Calculated properties

| Formula | Space group | Case | Method | Remark | Result | observed |
|---|---|---|---|---|---|---|
| GeScSe3 | Cmc21 | (010) biaxial strain, ε_∥ = +1%, ε_⊥ = 0 | r2SCAN meta-GGA | - | density of states N(E) averaged over approximately E_F ± 0.2 eV 0.241 states/eV per atom | - |
| GeHfZn2 | P4/mmm | - | DFT-LDA | - | heat of formation -0.36 eV atom⁻¹ | - |
| SbTiZn2 | P4/mmm | - | HISS | - | B_0 96 GPa | - |
| HgPSb | P3m1 | - | r²SCAN+D3(BJ) | - | lattice constant a 3.694 Å; c 7.283 Å; theoretical density 6.817 g cm⁻³; average nearest-neighbour interatomic distance 2.859 Å; average distance between Sb and its 3 nearest neighbours 2.565 Å | - |
| AgCuSrZn | R3m | - | DFT (PBEsol) | without LO-TO splitting | highest phonon wavenumber at q = 0 (without LO–TO splitting) 194 cm⁻¹ | - |
| Ga2InSSeTe | Cm | - | r²SCAN+D3(BJ) | - | V/N 27.6 Å3/atom | - |
| AlCu4Rh | P4/mmm | - | DFT (PBEsol) | - | basal-plane ρλ 9.157 10⁻¹⁶ Ω m²; c-axis resistivity scaling figure of merit (ρ_0λ) 12.87 10⁻¹⁶ Ω m²; Voigt-Reuss-Hill Poisson ratio ν_VRH 0.375 | - |
| Na2OPbTe | P4/mmm | - | SevenNet-0 (machine-learned potential) | - | lowest optical phonon frequency at Γ (imaginary shown as negative) -178.4 cm⁻¹ | - |
| ilmenite IrMnO3 | - | - | vdW-DF2 | not the ground state; doubtful: it includes the strain energy of another functional's geometry | heat of formation -1.40 eV atom⁻¹ | - |
| Ag2Cl6NaY | R-3 | - | r²SCANh+SOC | - | V/N 26.0 Å3/atom | - |
| Bi2S6Sr | P-31m | uniaxial [1-100] strain of +1% | SevenNet-l3i5 (machine-learned potential) | - | ΔE vs. the undeformed cell 0.176 meV atom⁻¹; uniaxial stress σ (positive in tension) 0.202 GPa | - |
| B4Rh2Ta | Immm | uniaxial ε_[001] = +1.5%, ε_⊥ = 0 | SevenNet-0 (machine-learned potential) | doubtful: it relaxed to a cell whose proportions differ from the given one's by over 8% | ΔE vs. the undeformed cell 2.782 meV atom⁻¹; uniaxial stress σ (positive in tension) 5.966 GPa | - |
| InO | I4/mmm | under biaxial strain of -1% in the (001) plane | DFT (PBEsol) | - | ΔE vs. the undeformed cell 2.156 meV atom⁻¹; average in-plane stress (σ_xx + σ_yy)/2 (tensile > 0) -1.820 GPa | - |
| AlAsSZn | R3m | - | DFT (PBEsol) | - | direction-averaged hole mass m_h (harmonic mean) 0.267 m0; Hill-averaged shear modulus G_H 37.00 GPa; Young's modulus (Voigt–Reuss–Hill average) 94.86 GPa; second-order elastic constant C11 128.8 GPa; second-order elastic constant C12 46.93 GPa | - |
| Ba2O9SrZr3 | P3m1 | - | DFT (PBEsol) | doubtful | direction-averaged hole mass m_h (harmonic mean) 1.232 m0 | - |
| InS2Ta | P-6m2 | - | LDA (VWN) | - | density of states N(E) averaged over approximately E_F ± 0.2 eV 0.347 states/eV per atom; average Fermi velocity 5.017 10⁵ m/s | - |
| LuO4P | P4/nbm | - | HSE06 hybrid DFT | - | theoretical lowest direct bandgap 6.758 eV | LuO4P (I41/amd): optical gap 8.6 eV (host exciton creation energy) |
| LaSb2Zn2Zr | P-3m1 | - | HSE06 hybrid DFT | without LO-TO splitting | highest phonon wavenumber at q = 0 (without LO–TO splitting) 207 cm⁻¹ | - |
| BrKO6Pd | P312 | - | r²SCAN+D3(BJ)-ATM | without LO-TO splitting | highest phonon wavenumber at q = 0 (without LO–TO splitting) 672 cm⁻¹ | - |
| NaLaRuH6 | F-43m | - | PET-OMAD-S (machine-learned potential) | - | polycrystalline longitudinal sound velocity 4.388 km/s; speed of sound (shear waves, polycrystal) 2.356 km/s; elastic Debye temperature θ_D 356.6 K | - |
| SiTi3 | Cmcm | - | optB88-vdW | - | density of states N(E) averaged over approximately E_F ± 0.2 eV 0.988 states/eV per atom | - |
| Au2GeS4Zn | I-42m | in the Ag2ZnGeS4 lattice | r2SCAN meta-GGA | - | lowest optical phonon frequency at Γ (imaginary shown as negative) -62.93 cm⁻¹ | - |
| GaN3Sc2 | P-3m1 | under biaxial strain of +0.5% in the (0001) plane | DFT (PBEsol) | - | ΔE vs. the undeformed cell 0.720 meV atom⁻¹; average in-plane stress (σ_xx + σ_yy)/2 (tensile > 0) 2.495 GPa | - |
| AuV | P4/nmm | - | DFT-LDA | - | density of states N(E) averaged over approximately E_F ± 0.2 eV 1.343 states/eV per atom; average Fermi velocity 2.068 10⁵ m/s; near-E_F spin polarization 6.32 %; largest on-site spin moment 0.275 μ_B | - |